## chalcopyrite magnesium silicon arsenide
PBEsol results
K_0: 63 GPa

## KTaO3 (Pm-3m), -2% uniaxial strain along [111]
PBEsol results
lowest ω_opt(Γ) (< 0 if imaginary): 72.19 1/cm

## strontium iron oxide Sr₃Fe₂O₅ (Immm, orthorhombic), pressurized to 6 GPa
r2SCAN results
density of states within about 0.2 eV of the Fermi energy: 0.225 states/eV per atom
degree of spin polarisation around E_F: -69.98 %
largest local magnetic moment (spin contribution): 3.202 μ_B
experimental value: Sr3Fe2O5 (Immm): ordered moment = 2.76 μB (for Fe, at 1.4 K, by neutron diffraction, on a powder)

## copper silver germanide Cu₄Ag₄Ge (I4/mmm, tetragonal)
r2SCAN+D3(BJ) results
calculated energy band gap: 0.00 eV

## indium(I) sulfide (Cmcm, orthorhombic), -4.5% biaxial strain parallel to (001), zero out-of-plane strain
PBEsol results
calculated energy band gap: 0.00 eV

## silver potassium hydride AgKH₂ (R3m, rhombohedral)
r2SCAN+D4 results
cell volume per atom: 14.0 Å³/atom

## tantalum zirconium nitride TaZrN₂ (P-62m, hexagonal)
r2SCAN results
cell volume per atom: 11.5 Å³/atom

## ScLu₃C₂F₄ (Cm, monoclinic)
SevenNet-l3i5+D3(BJ) (machine-learned potential) results
K_0: 79 GPa